First-principles data

Calculations on TiZrO4 (space group I-4m2, tetragonal) with GGA-PBEsol yield a lattice parameter a of 3.884 Å, a lattice parameter c of 10.13 Å, a D_calc of 4.412 g/cm^3, an average nearest-neighbor distance of 1.978 Å and an average distance from Ti to its 6 nearest neighbors of 1.972 Å. When TiZrO4 (orthorhombic, Pbcn) is measured, the density is 5.06 g/cm³.
With GGA-PBE, we obtain for Cr_Mo (site 2 of 2) in MoSiC2 (space group P3m1, trigonal) (1 out of 8) a lattice parameter a of 3.115 Å, a lattice parameter c of 10.94 Å, a ⟨d⟩ from the doped site to its 4 NNs of 1.944 Å and a ΔV/V (per-atom volumes) of -1.042 %.
With r²SCAN, we obtain for Pb6TeS2Se3 (space group Cm) a ΔE_mix vs. Cm Pb2SSe and Cm Pb2TeSe of 6.013 meV atom⁻¹.
With GGA-PBE, we obtain for WMoAl10 (space group P312, trigonal) a lattice parameter a of 4.912 Å and a lattice parameter c of 8.880 Å.
Calculations on the (11-20) surface of SnSiGe2 (space group R3m) (8.4 Å film, hydrogen-capped) with GGA-PBE yield a theoretical E_g (direct) of 1.166 eV.
With GGA-PBE, we obtain for HfZrGe2(100) (space group Pmmn, orthorhombic) (t_film = 4.0 Å) an average nearest-neighbor distance of 2.760 Å, a geometric slab thickness excluding atomic radii of 2.516 Å and a minimum interatomic distance of 2.711 Å.
Calculations on AlBN2(11-20) (space group R3m, rhombohedral) (t_film = 4.3 Å) with GGA-PBEsol yield an average nearest-neighbor distance of 1.574 Å, a geometric slab thickness excluding atomic radii of 3.075 Å and a minimum interatomic distance of 1.442 Å.
Calculations on rock-salt InN(001) (space group Fm-3m, cubic) (t_film = 4.7 Å) with LDA yield a density of states within about 0.2 eV of the Fermi energy of 0.106 states/eV per atom.
With GGA-PBEsol, we obtain for Cl_C (next to 2 B and 1 C) in LiB3C3 (space group Amm2, orthorhombic) (1 out of 12) a lattice parameter a of 3.543 Å, a length of lattice vector b of 8.273 Å, a lattice parameter c of 4.765 Å, a ⟨d⟩ from the doped site to its 3 NNs of 2.007 Å and a ΔV/V (per-atom volumes) of 5.408 %.
With rSCAN, we obtain for Bi_Sr in cubic SrTiO3 (space group Pm-3m, cubic) (1 out of 8) (remark: doubtful: it includes the strain energy of another functional's geometry) a substitution energy of 6.2 eV.
With revPBE, we obtain for Cd_In (site 2 of 2) in In2Ga3As5 (space group Cm, monoclinic) (1 out of 6) (remark: doubtful: it includes the strain energy of another functional's geometry) a substitution energy of 0.7 eV.
With GGA-PBE, we obtain for Ag an average volume per atom of 18 A^3/atom. Experiment gives Ag (Fm-3m) a volume of 17.05 Å³/atom (293 K, diffraction).
Calculations on TiTaMo4 (space group Amm2, orthorhombic) with GGA-PBE yield a density of states within about 0.4 eV of the Fermi energy of 0.717 states/eV per atom.
Calculations on Cu4OS (space group P-43m, cubic) with GGA-PBEsol (remark: without LO-TO splitting) yield an ω_max(Γ) of 603 cm^-1.
With HSE06@PBE, we obtain for Va_Te× (next to 3 Sb) in BiSbTe3 (space group R3m, rhombohedral) (simulation box of 35 atoms) a theoretical max. energy gap near E_F of 0.437 eV and a theoretical energy of the lowest unoccupied state relative to the highest occupied state of 0.437 eV.
With WC, we obtain for LuScOs4 (space group P63mc, hexagonal) a density of states within about 0.4 eV of the Fermi energy of 0.908 states/eV per atom.
With GGA-PBEsol, we obtain for the (100) surface of SrCu2O3 (space group Cmmm) (3.9 Å film) (remark: doubtful: the gap is so narrow that the bands may be crossed or inverted) a theoretical E_g of 0.0 eV.
Calculations on A15 V3Ir (space group Pm-3n, cubic) with r²SCAN yield a density of states within about 0.4 eV of the Fermi energy of 0.664 states/eV per atom.
With LDA, we obtain for a 2D slab of Bi2Te3 (space group R-3m, rhombohedral) (number of layers: 2) a conduction-band effective mass of 0.08 mₑ.
With optB88-vdW, we obtain for SrPd2As2(100) (space group I4/mmm, tetragonal) (t_film = 6.5 Å) an electron work function of 4.1 eV.
Calculations on CoI2 (space group P-3m1, trigonal) with LDA (remark: doubtful: it includes the strain energy of another functional's geometry) yield a formation energy from the elements of -0.3 eV atom⁻¹. In experiments on it, the formation enthalpy is -88.7 kJ/mol (298 K).
Calculations on In2AlGaS2Te2 (space group C2, monoclinic) with GGA-PBE yield a formation energy from the elements of -0.3 eV atom⁻¹.
Calculations on Va_La× in LaPd2Ga3 (space group P6/mmm, hexagonal) (36-atom supercell, elemental reference states) with SevenNet-l3i5 (machine-learned potential) yield a formation energy E_f of 3.3 eV.
Calculations on the (11-20) surface of HfWN2 (space group P-6m2) (4.4 Å film) with GGA-PBEsol (remark: doubtful: it includes the strain energy of another functional's geometry) yield a γ_surf of 3.0 J m-2.